Formula & Space group & System & experiment & Method & Remark & Result \\
\hline
Ir1 Se1 Te1 & Cm & - & - & GGA-PBE & - & formation energy from the elements -0.29 eV/atom \\
As2 Be1 Ge2 P2 Zn1 & C2 & - & - & HSE & doubtful: it includes the strain energy of another functional's geometry & mixing enthalpy with respect to I212121 ZnGeAsP and I212121 BeGeAsP 11.32 meV atom⁻¹ \\
WMoS2Se2 & P1 & neutral S vacancy (site 3 of 4), 24-atom cell & WMoS2Se2 (alloy, P63/mmc): optical gap 1.74 eV (nanostructure, UV-Vis absorbance) & PBE0@PBE & - & calculated largest energy gap near the Fermi level 1.691 eV; calculated energy gap between occupied and unoccupied states 1.691 eV \\
Cd3 S1 Se2 & Cm & - & - & GGA-PBEsol & - & calculated largest energy gap near the Fermi level 0.653 eV; calculated energy gap between occupied and unoccupied states 0.653 eV \\
alpha-tantalum hemicarbide(11$\bar{2}$0) & - & t$_{film}$ = 6.2 Å & - & GGA-PBEsol & - & E$_{vac}$ − E$_{F}$ 3.69 eV \\
boron nitride & P$\bar{6}$m2 & - & BN (hexagonal (layered), P63/mmc): smallest direct gap 6.42 eV (film, 300 K, photocurrent excitation spectroscopy) & r²SCAN & - & calculated lowest direct band-gap energy E$_{dir}$ 5.067 eV \\
Ge1 O4 Si1(0 1 0) & Cmmm & t$_{film}$ = 9.2 Å & - & GGA-PBEsol & - & average nearest-neighbor distance 1.808 Å; slab thickness between the outermost nuclei 8.457 Å; minimum nearest-neighbour distance 1.713 Å \\
Ag1 Cu1 In4(1 0 0) & I422 & t$_{film}$ = 13.8 Å & - & GGA-PBE & doubtful & surface energy σ 0.49 J m-2 \\
Li1 Sb1 Se2 & - & 2D form, in-plane strain ε$_{xx}$ = ε$_{yy}$ = +1% & - & PBE+D3 & - & ionization energy 4.88 eV \\
Hf3 S5 Se3 Zr1 & Pm & 2D form, 1-layer & - & PBE+D3(BJ) & - & orientationally averaged effective hole mass (harmonic average) 0.198 m₀ \\
Bi1 Sb1 Te3 & - & neutral Bi antisite on the Te site (next to 2 Bi and 1 Sb) in a sheet, periodic cell with 20 atoms & - & GGA-PBEsol & - & thickness t measured between outermost atomic centres 7.621 Å; average nearest-neighbor outward relaxation at the defect site -0.088 Å; largest displacement magnitude among host-lattice atoms 0.121 Å \\
Ge3 Hf1 N8 Si1 Sn1 & Pm & - & - & GGA-PBE & - & mixing enthalpy with respect to Pm Sn$_{2}$Ge$_{3}$SiN$_{8}$ and Pm Hf$_{2}$Ge$_{3}$SiN$_{8}$ 2.188 meV atom⁻¹ \\
Ga2 Se1 Te1(11$\bar{2}$0) & R$\bar{3}$m & t$_{film}$ = 4.0 Å & - & PET-OMat-S (machine-learned potential) & - & surface energy σ 0.11 J m-2 \\
As4 Ge1 O2 Ti3 & P1 & - & - & RPBE & doubtful: it includes the strain energy of another functional's geometry & mixing enthalpy with respect to Cmc21 Ge$_{2}$As$_{2}$O and Cmc21 Ti$_{2}$As$_{2}$O 88.28 meV atom⁻¹ \\
C2 Cs2 Pt1(11$\bar{2}$0) & P$\bar{3}$m1 & t$_{film}$ = 8.6 Å & - & LAK & - & ionization energy 2.08 eV \\
Al1 Ga1 N3 Y1 & Cm & - & - & GGA-PBE & - & orientationally averaged effective hole mass (harmonic average) 3.211 m₀ \\